## rock-salt CsI
HSE06@PBE results
computed energy band gap: 4.9 eV
measured: CsI (B2 (CsCl-type), Pm-3m): band gap = 6.3 eV

## ordered GeS0.25Se0.75 in P21, -1.2% uniaxial strain along [010]
HSE06@PBE results
computed energy band gap: 1.2 eV
measured: GeS0.25Se0.75 (alloy, Pnma): band gap = 1.27 eV (nanostructure, diffuse reflectance)